DFT results

Task: estimate the r²SCAN+rVV10 result for CdSn2Br6 (C2/m).
Answer: D_calc 5.23 g/cm^3, E_compound − E_competing phases 2 meV/atom and atomization energy per atom 2.81 eV per atom

Q: What does r2SCAN give for BeCuMoB2 (I-4m2)?
A: The D_calc is 7.06 g/cm^3, the E_compound − E_competing phases is 127 meV/atom, the atomization energy per atom is 5.32 eV per atom and the D(EF) is 0.35 per eV per atom.

Task: estimate the PBEsol result for PtNa3H4 (Pmmm).
Answer: D_calc 4.26 g/cm^3 and D(EF) 0.07 per eV per atom

Task: estimate the r2SCAN result for Ir4RhFe (P4/mmm).
Answer: D_calc 18.62 g/cm^3, E_compound − E_competing phases 45 meV/atom, atomization energy per atom 6.48 eV per atom and D(EF) 0.86 per eV per atom

Q: What does PBEsol give for Nb2SrO6 (C2/m)?
A: The D_calc is 4.69 g/cm^3.
In the lab, Nb2SrO6 (monoclinic, P21/c) shows a density of 5.11 g/cm³ (298 K).

Q: What does r²SCAN+rVV10 give for BaCaPCl (R3m)?
A: The D_calc is 3.40 g/cm^3, the E_compound − E_competing phases is 44 meV/atom and the atomization energy per atom is 4.27 eV per atom.

Q: What does r²SCAN+rVV10 give for PtLi2Te (F-43m)?
A: The D_calc is 8.64 g/cm^3, the E_compound − E_competing phases is 247 meV/atom, the atomization energy per atom is 3.63 eV per atom and the D(EF) is 0.10 per eV per atom.

Task: estimate the r²SCAN+rVV10 result for AlNaS2 (Pna2_1).
Answer: D_calc 2.13 g/cm^3, E_compound − E_competing phases 14 meV/atom and atomization energy per atom 4.16 eV per atom

Task: estimate the r²SCAN+rVV10 result for PbNaSb (P6_3mc).
Answer: D_calc 5.75 g/cm^3, E_compound − E_competing phases 61 meV/atom, atomization energy per atom 2.58 eV per atom and D(EF) 0.13 per eV per atom

Q: What does vdW-DF3-opt2 give for Nb5Sb4 (I4/m)?
A: The D_calc is 8.32 g/cm^3, the E_compound − E_competing phases is -21 meV/atom and the D(EF) is 0.47 per eV per atom.
As measured, Nb5Sb4 (I4/m) has a density of 8.17 g/cm³.

Q: What does r2SCAN give for CaCuZn4 (P-6m2)?
A: The D_calc is 6.11 g/cm^3, the E_compound − E_competing phases is 0 meV/atom, the atomization energy per atom is 2.23 eV per atom and the D(EF) is 0.47 per eV per atom.

Q: What does r2SCAN give for MgZn2-type Na2K?
A: The D_calc is 0.95 g/cm^3, the E_compound − E_competing phases is -3 meV/atom, the atomization energy per atom is 1.00 eV per atom and the D(EF) is 0.56 per eV per atom.

Task: estimate the r²SCAN+rVV10 result for rock-salt BaO.
Answer: D_calc 6.06 g/cm^3 and atomization energy per atom 5.37 eV per atom
When it is measured, the density is 5.992 g/cm³ (rock salt, 298 K, X-ray density) and the cohesive energy is 5.04 eV per atom (with the zero-point motion left in, extrapolated to 0 K, from enthalpies of formation and atomisation).

Task: estimate the r2SCAN result for CdPtZr4 (P4/mmm).
Answer: D_calc 8.75 g/cm^3, atomization energy per atom 5.37 eV per atom and D(EF) 0.746 per eV per atom

Q: What does LDA give for LaGeSi (P-3m1)?
A: The D_calc is 6.12 g/cm^3 and the D(EF) is 0.33 per eV per atom.

Q: What does PBEsol give for TlMg3Sr (P4/nmm)?
A: The D_calc is 4.48 g/cm^3 and the D(EF) is 0.36 per eV per atom.

Q: What does r²SCAN+rVV10 give for ZrBa2Te4 (Pbam)?
A: The D_calc is 5.50 g/cm^3, the E_compound − E_competing phases is 72 meV/atom and the atomization energy per atom is 4.51 eV per atom.

Task: estimate the r2SCAN result for HfZr2N3 (R-3m).
Answer: D_calc 9.34 g/cm^3, E_compound − E_competing phases 32 meV/atom, atomization energy per atom 7.28 eV per atom and D(EF) 0.37 per eV per atom

Q: What does r2SCAN give for Rh3Be (P4/mmm)?
A: The D_calc is 10.83 g/cm^3, the E_compound − E_competing phases is 32 meV/atom and the D(EF) is 1.02 per eV per atom.

Q: What does r2SCAN give for Zr5In2C3 (R-3m)?
A: The D_calc is 6.91 g/cm^3, the E_compound − E_competing phases is 0 meV/atom, the atomization energy per atom is 6.49 eV per atom and the D(EF) is 0.24 per eV per atom.

Task: estimate the r2SCAN result for Pt4Y5 (P4_12_12).
Answer: D_calc 9.80 g/cm^3, E_compound − E_competing phases 10 meV/atom, atomization energy per atom 6.04 eV per atom and D(EF) 0.70 per eV per atom

Q: What does r2SCAN give for SeO2 (Ama2)?
A: The D_calc is 4.16 g/cm^3, the E_compound − E_competing phases is 11 meV/atom and the atomization energy per atom is 3.43 eV per atom.
As measured, SeO2 (selenolite, tetragonal, P42/mbc) has a density of 4.161 g/cm³ (299 K, X-ray diffraction).

Task: estimate the r2SCAN result for Li4SiS4 (Pnma).
Answer: D_calc 1.87 g/cm^3, E_compound − E_competing phases -32 meV/atom and atomization energy per atom 3.87 eV per atom
In experiments on it, the density is 1.864 g/cm³ (orthorhombic, calculated from X-ray cell).

Q: What does r²SCAN+rVV10 give for K4OBr2 (I4/mmm)?
A: The D_calc is 2.60 g/cm^3 and the atomization energy per atom is 3.01 eV per atom.